Formula	Space group	System	Method	Remark	Result	measured
KRu4O8	I4/m	-	DFT-PBE	-	a-axis length 9.940 Å; c lattice constant 3.165 Å; volumetric mass density 6.069 g/cc; ⟨dNN⟩ 2.042 Å; smallest first-neighbour distance of ruthenium 1.935 Å; maximum first-shell bond length around ruthenium 2.060 Å	a = 9.866, c = 3.131 Å (diffraction)
ordered PbS₀.₅Se₀.₅	-	sheet, +1% in-plane uniaxial strain perpendicular to the shortest lattice vector	DFT-PBEsol	-	calculated lowest direct bandgap 1.240 eV	-
cubic LaFeO₃ (lanthanum iron oxide)	Pm3̄m, no. 221	-	DFT-PBE	doubtful: it includes the strain energy of another functional's geometry	formation energy from the elements -2.31 eV atom⁻¹	LaFeO3 (Pnma): formation enthalpy -1374 kJ/mol (298 K)
orthorhombic LuSBr	Pmmn, no. 59	-	DFT-PBE	-	directional harmonic mean hole mass ⟨1/mh*⟩⁻¹ 0.493 m_0	-
orthorhombic SiMoN₂H₄	Amm2, no. 38	-	GLLB-SC	-	calculated lowest direct bandgap 2.991 eV	-
rhombohedral sodium thallium fluoride (NaTlF₄)	R3̄m, no. 166	-	PET-MAD-S 1.6 (machine-learned potential)	-	c44 29.42 GPa; ν (Hill average) 0.333; polycrystalline P-wave velocity 3.938 km/s; transverse elastic wave velocity in the polycrystal 1.973 km/s; θD from elastic constants 277.1 K	-
orthorhombic AgBi₂Au intermetallic	Cmmm, no. 65	using the AgIn₂Au cell parameters	DFT (LDA)	-	⟨dNN⟩ 2.774 Å; average Bi-site bond length (10 nearest neighbors) 3.002 Å	-
WMoO4	Cm	at 3 GPa	PBE+D3(BJ)	doubtful	CBM effective mass 0.64 m_0	-